GGA-PBEsol run on VHfSiN [R3m, #160] finished: crystallographic density D_x = 8.708 g cm⁻³, average distance from each atom to its closest neighbor = 2.206 Å, lattice parameter a = 3.086 Å, unit-cell parameter c = 18.83 Å, V-site bond length averaged over the 3 nearest neighbours = 2.029 Å
GGA-PBEsol run on Sn2Zn3SeTe4 [Cm, #8] finished: crystallographic density D_x = 5.870 g cm⁻³, average distance from each atom to its closest neighbor = 2.622 Å, lattice parameter a = 22.09 Å, lattice parameter b = 4.188 Å, unit-cell parameter c = 6.358 Å, β angle of the conventional unit cell = 100.2 deg
GGA-PBEsol run on perovskite-type RbNbO3 [Amm2, #38] finished: crystallographic density D_x = 5.595 g cm⁻³, average distance from each atom to its closest neighbor = 2.081 Å, lattice parameter a = 3.984 Å, lattice parameter b = 5.794 Å, unit-cell parameter c = 5.821 Å, Rb-site bond length averaged over the 11 nearest neighbours = 2.864 Å [experiment: a = 3.991, b = 5.822, c = 5.864 Å (300 K, diffraction, on the paper's own axes)]
r2SCAN+rVV10 run on PdReSe2Te2 [Pm, #6] finished: crystallographic density D_x = 8.573 g cm⁻³, average distance from each atom to its closest neighbor = 2.552 Å, lattice parameter a = 5.679 Å, lattice parameter b = 3.501 Å, unit-cell parameter c = 6.905 Å, β angle of the conventional unit cell = 95.35 deg
GGA-PBEsol run on GaAlO3 [Pm-3m, #221] finished: crystallographic density D_x = 5.006 g cm⁻³, average distance from each atom to its closest neighbor = 1.968 Å, lattice parameter a = 3.634 Å, Ga-site bond length averaged over the 12 nearest neighbours = 2.570 Å
GGA-PBEsol run on In2GaNSb2 [P3m1, #156] finished: crystallographic density D_x = 6.007 g cm⁻³, average distance from each atom to its closest neighbor = 2.413 Å, lattice parameter a = 4.119 Å, unit-cell parameter c = 10.48 Å, N-site bond length averaged over the 4 nearest neighbours = 2.352 Å
GGA-PBEsol run on Ni2Cu [I4/mmm, #139] finished: crystallographic density D_x = 7.865 g cm⁻³, average distance from each atom to its closest neighbor = 2.359 Å, lattice parameter a = 3.301 Å, unit-cell parameter c = 7.010 Å
rev-vdW-DF2 run on CrTaS2Se2 [P3m1, #156] finished: crystallographic density D_x = 6.626 g cm⁻³, average distance from each atom to its closest neighbor = 2.436 Å, lattice parameter a = 3.264 Å, unit-cell parameter c = 12.36 Å, Ta-site bond length averaged over the 6 nearest neighbours = 2.517 Å
GGA-PBE run on InGaS2 [I222] finished: crystallographic density D_x = 4.284 g cm⁻³, average distance from each atom to its closest neighbor = 2.565 Å, lattice parameter a = 6.387 Å, lattice parameter b = 7.732 Å, unit-cell parameter c = 7.807 Å, S-site bond length averaged over the 2 nearest neighbours = 2.416 Å
GGA-PBEsol run on ordered Mg0.75Zn0.25F2 [Imm2, #44] finished: crystallographic density D_x = 3.623 g cm⁻³, average distance from each atom to its closest neighbor = 1.992 Å, lattice parameter a = 6.576 Å, lattice parameter b = 6.576 Å, unit-cell parameter c = 12.31 Å
GGA-PBEsol run on hexagonal NdPO4 finished: crystallographic density D_x = 4.361 g cm⁻³, average distance from each atom to its closest neighbor = 1.686 Å, lattice parameter a = 7.068 Å, unit-cell parameter c = 6.317 Å, Nd-site bond length averaged over the 8 nearest neighbours = 2.454 Å [experiment: a = 6.99, c = 6.35 Å (hexagonal); NdPO4 (monazite, P21/c): density 5.43 g/cm³ (natural mineral, calculated from cell)]
GGA-PBEsol run on VS2 [P42/mnm, #136] finished: crystallographic density D_x = 3.789 g cm⁻³, average distance from each atom to its closest neighbor = 2.279 Å, lattice parameter a = 5.672 Å, unit-cell parameter c = 3.135 Å, V-site bond length averaged over the 6 nearest neighbours = 2.305 Å
GGA-PBEsol run on CrMo2N3 [P-3m1, #164] finished: crystallographic density D_x = 8.615 g cm⁻³, average distance from each atom to its closest neighbor = 2.089 Å, lattice parameter a = 2.791 Å, unit-cell parameter c = 16.34 Å, Cr-site bond length averaged over the 6 nearest neighbours = 2.027 Å
DFT-LDA run on PbSiO3 [Pm-3m, #221] finished: crystallographic density D_x = 9.438 g cm⁻³, average distance from each atom to its closest neighbor = 1.992 Å, lattice parameter a = 3.680 Å, Si-site bond length averaged over the 6 nearest neighbours = 1.840 Å [experiment: PbSiO3 (phase not stated): density 6.49 g/cm³ (298 K)]
GGA-PBE run on ordered Sr0.5Ca0.5F2 [P4/mmm, #123] finished: crystallographic density D_x = 3.664 g cm⁻³, average distance from each atom to its closest neighbor = 2.441 Å, lattice parameter a = 4.018 Å, unit-cell parameter c = 5.718 Å, Sr-site bond length averaged over the 8 nearest neighbours = 2.505 Å
GGA-PBEsol run on Cu2Nb4O11 [C2/m] finished: crystallographic density D_x = 4.816 g cm⁻³, average distance from each atom to its closest neighbor = 1.873 Å, lattice parameter a = 16.05 Å, lattice parameter b = 3.719 Å, unit-cell parameter c = 7.820 Å, β angle of the conventional unit cell = 94.57 deg
GGA-PBE run on Ti2Nb3MoN6 [Cm, #8] finished: crystallographic density D_x = 7.439 g cm⁻³, average distance from each atom to its closest neighbor = 2.123 Å, lattice parameter a = 9.874 Å, lattice parameter b = 4.337 Å, unit-cell parameter c = 6.103 Å, β angle of the conventional unit cell = 108.7 deg
GGA-PBE run on Hf2N2O [Cc, #9] finished: crystallographic density D_x = 10.51 g cm⁻³, average distance from each atom to its closest neighbor = 2.057 Å, lattice parameter a = 9.373 Å, lattice parameter b = 5.526 Å, unit-cell parameter c = 5.853 Å, β angle of the conventional unit cell = 123.3 deg
GGA-PBEsol run on HfVO4 [R-3m, #166] finished: crystallographic density D_x = 8.447 g cm⁻³, average distance from each atom to its closest neighbor = 2.060 Å, lattice parameter a = 3.465 Å, unit-cell parameter c = 16.64 Å, V-site bond length averaged over the 8 nearest neighbours = 2.068 Å
GGA-PBEsol run on HfC [P63mc, #186] finished: crystallographic density D_x = 11.04 g cm⁻³, average distance from each atom to its closest neighbor = 2.182 Å, lattice parameter a = 3.781 Å, unit-cell parameter c = 9.253 Å, Hf-site bond length averaged over the 4 nearest neighbours = 2.208 Å [experiment: HfC (Fm-3m): density 12.7 g/cm³ (ceramic, 298 K)]
GGA-PBEsol run on MgCdGaAl3O8 [R3m, #160] finished: crystallographic density D_x = 4.784 g cm⁻³, average distance from each atom to its closest neighbor = 1.949 Å, lattice parameter a = 5.854 Å, unit-cell parameter c = 14.57 Å, Cd-site bond length averaged over the 4 nearest neighbours = 2.084 Å
DFT-LDA run on Al6PAs5 [P3m1, #156] finished: crystallographic density D_x = 3.574 g cm⁻³, average distance from each atom to its closest neighbor = 2.416 Å, lattice parameter a = 3.962 Å, unit-cell parameter c = 19.40 Å, Al-site bond length averaged over the 4 nearest neighbours = 2.426 Å
r2SCAN+D3(BJ) run on WSTe [R3m] finished: crystallographic density D_x = 8.902 g cm⁻³, average distance from each atom to its closest neighbor = 2.521 Å, lattice parameter a = 3.346 Å, unit-cell parameter c = 19.83 Å, W-site bond length averaged over the 3 nearest neighbours = 2.428 Å
rev-vdW-DF2 run on As3AlB2N6 [Amm2] finished: crystallographic density D_x = 4.204 g cm⁻³, average distance from each atom to its closest neighbor = 1.658 Å, lattice parameter a = 5.482 Å, lattice parameter b = 2.833 Å, unit-cell parameter c = 18.18 Å, As-site bond length averaged over the 3 nearest neighbours = 2.067 Å